{"compound": "HgMg3S2Se2", "space_group": "Amm2", "method": "MACE-MPA-0 (machine-learned potential)", "volume [Å³ per atom]": 26.2}
{"compound": "SiGeC2", "space_group": "P-4m2", "method": "PBEsol", "volume [Å³ per atom]": 11.2}
{"compound": "γ-lithium iron dioxide", "method": "rigid-ion Morse (force field)", "remark": "not the ground state", "volume [Å³ per atom]": 8.4}
{"compound": "Hf3SiO8", "space_group": "Immm", "method": "SevenNet-l3i5 (machine-learned potential)", "volume [Å³ per atom]": 11.5}
{"compound": "CuAu-I ordered InGaAs2", "space_group": "P-4m2", "method": "PBE", "volume [Å³ per atom]": 27.1}
{"compound": "hafnium titanate", "space_group": "I4_1/a", "method": "SevenNet-l3i5 (machine-learned potential)", "volume [Å³ per atom]": 10.8}
{"compound": "SrBaZr2O6", "space_group": "P4/mmm", "method": "MACE-MPA-0 (machine-learned potential)", "volume [Å³ per atom]": 15.1}
{"compound": "L12 PdNi3", "method": "CHGNet 0.3.0 (machine-learned potential)", "volume [Å³ per atom]": 12.0}
{"compound": "OsPt4", "space_group": "R-3m", "method": "PBEsol", "volume [Å³ per atom]": 14.8}
{"compound": "D022 titanium trialuminide", "method": "LDA", "volume [Å³ per atom]": 15.2}
{"compound": "TiGe2O6", "space_group": "C2", "method": "PBE+U", "volume [Å³ per atom]": 15.4}
{"compound": "CuZr", "space_group": "Pm-3m", "method": "EAM (force field)", "volume [Å³ per atom]": 16.2}
{"compound": "zinc-blende ZnS", "method": "AM05", "volume [Å³ per atom]": 19.4, "experimental value": "volume 19.78 Å³/atom (diffraction)"}
{"compound": "chalcopyrite silver selenogallate", "space_group": "I-42d", "method": "r²SCAN", "volume [Å³ per atom]": 24.9, "experimental value": "volume 24.26 Å³/atom (diffraction)"}
{"compound": "platinum", "method": "PBE", "volume [Å³ per atom]": 15.6, "experimental value": "volume 15.08 Å³/atom (diffraction)"}
{"compound": "chalcopyrite CGSe", "method": "PET-OMAD-S (machine-learned potential)", "volume [Å³ per atom]": 21.5, "experimental value": "volume 21.76 Å³/atom (293 K, diffraction)"}
{"compound": "C40 VSi2", "space_group": "P6422", "method": "PBEsol", "volume [Å³ per atom]": 12.5, "experimental value": "volume 12.82 Å³/atom (diffraction)"}
{"compound": "Cd2STe", "space_group": "Pmn21", "method": "LDA", "volume [Å³ per atom]": 28.6}
{"compound": "L10 PdAu", "space_group": "P4/mmm", "method": "WC", "volume [Å³ per atom]": 16.0}
{"compound": "rock-salt ScN", "space_group": "Fm-3m", "method": "LDA", "volume [Å³ per atom]": 10.9, "experimental value": "volume 10.94 Å³/atom (diffraction)"}
{"compound": "Ca4CdO5", "space_group": "Immm", "method": "PBEsol", "volume [Å³ per atom]": 13.5}
{"compound": "Hf2TaNb2CN4", "space_group": "Cm", "method": "PBE", "volume [Å³ per atom]": 11.4}
{"compound": "Mg2SnSiN4", "space_group": "Pc", "method": "PBEsol", "volume [Å³ per atom]": 12.2}
{"compound": "rutile vanadium(IV) oxide", "space_group": "P4_2/mnm", "method": "MACE-MPA-0 (machine-learned potential)", "remark": "doubtful: it relaxed to a cell whose proportions differ from the given one's by over 8%", "volume [Å³ per atom]": 10.3, "experimental value": "volume 9.77 Å³/atom (diffraction)"}